Calculated properties

| crystal | space group | case | theory | remark | result | measured |
|---|---|---|---|---|---|---|
| GeSi2N4 | P2_1/m | - | GFN1-xTB (tight binding) | - | direction-averaged hole mass mh (harmonic mean) 2.097 m0 | - |
| Fe5Co3Ni2 | P4/mmm | - | PET-OMat-S (machine-learned potential) | - | volume per atom 11.4 Å3/atom | - |
| TaVO5 | Cmmm | - | r²SCAN+rVV10 | - | formation energy from the elements -2.52 eV per atom | - |
| Ti2CoCu | P4/mmm | - | PET-OMat-S (machine-learned potential) | - | single-crystal elastic constant C44 64.70 GPa; Hill-averaged Poisson ratio 0.376; longitudinal sound speed in the polycrystalline material 5.507 km/s; transverse elastic wave velocity in the polycrystal 2.455 km/s; θD from elastic constants 344.2 K | - |
| BST50 | Pm | under 6 GPa pressure | r²SCAN | - | calculated minimum direct band gap 2.721 eV | BaSrTi2O6 (alloy, Pm-3m): smallest direct gap 3.96 eV (film, optical transmittance) |
| Lu2ScInN4 | R3m | - | PET-MAD-S 1.6+D3(BJ) (machine-learned potential) | - | formation energy from the elements -1.68 eV per atom | - |
| SnSrZr2O6 | P4/mmm | - | PBE | doubtful: it includes the strain energy of another functional's geometry | formation energy from the elements -2.95 eV per atom | - |
| HfZr2N3 | P-3m1 | - | r²SCAN | - | mean density of states in a window of roughly ±0.4 eV centred on EF 0.252 states/eV per atom | - |